First-principles data

| Crystal | Space group | experimental value | Functional | Remark | V/N [Å³/atom] |
|---|---|---|---|---|---|
| In3NP2 | P3m1, no. 156 | - | PET-OMat-S (machine-learned potential) | - | 22.8 |
| Fe2PCl | P4mm, no. 99 | - | DFT-LDA | doubtful | 15.1 |
| Cd4STe2Se | Pmm2, no. 25 | - | DFT-LDA | - | 29.2 |
| AlCu | C2/m, no. 12 | - | EAM (force field) | - | 13.1 |
| WMoS4 | P-6m2, no. 187 | - | optB88-vdW | - | 18.3 |
| NbAs | I41md | volume 17.39 Å³/atom (diffraction) | PET-OMAD-S+D3(BJ) (machine-learned potential) | - | 16.6 |
| KCuMoN2 | P-4m2, no. 115 | - | PET-OMAD-S (machine-learned potential) | - | 16.2 |
| KTlO | C2/m, no. 12 | volume 23.41 Å³/atom (diffraction) | GGA-PBEsol | - | 23.0 |
| Mg2Sc2InGaC4 | I-42m | - | PET-OMat-S (machine-learned potential) | - | 15.6 |
| SiGe3O8 | P-4m2, no. 115 | - | rigid-ion Morse (force field) | - | 19.8 |
| HfTiV4H8 | I-4, no. 82 | - | GGA-PBE | - | 7.9 |
| Mg2Ge2As3P | C2, no. 5 | - | SevenNet-0 (machine-learned potential) | - | 24.7 |
| Sc2InCu3O6 | C2/m, no. 12 | - | r2SCAN meta-GGA | - | 13.1 |
| BaLi2GeS4 | I-42m, no. 121 | - | r2SCAN meta-GGA | - | 22.6 |
| indium monotelluride | C2/m, no. 12 | InTe (Fm-3m): volume 29.22 Å³/atom (diffraction) | PET-MAD-S 1.6+D3(BJ) (machine-learned potential) | doubtful: it relaxed to a cell whose proportions differ from the given one's by over 8% | 32.4 |
| yttrium orthoaluminate | R-3c, no. 167 | YAlO3 (P63/mmc): volume 12.34 Å³/atom (diffraction) | GGA-PBEsol | - | 10.1 |
| tin monoxide | Pmn2_1, no. 31 | SnO (P4/nmm): volume 17.48 Å³/atom (diffraction) | PBE+D3(BJ) | - | 18.6 |
| TiRuV4W2O20 | Pm, no. 6 | - | GGA-PBE | - | 15.9 |
| Mo3B2 | P4/mbm | - | MACE-MPA-0 (machine-learned potential) | - | 11.4 |
| niobium dioxide | C2/m, no. 12 | NbO2 (I41/a): volume 11.72 Å³/atom (diffraction) | CHGNet 0.3.0 (machine-learned potential) | - | 14.0 |
| Al6As2PSb3 | Pmm2, no. 25 | - | r2SCAN meta-GGA | - | 25.6 |
| K3TeH | Pm-3m, no. 221 | - | PET-OMat-S (machine-learned potential) | - | 31.3 |
| Zr4CuHg | P4/mmm, no. 123 | - | SevenNet-l3i5 (machine-learned potential) | - | 21.2 |
| NbW3S8 | Cm, no. 8 | - | rev-vdW-DF2 | - | 18.0 |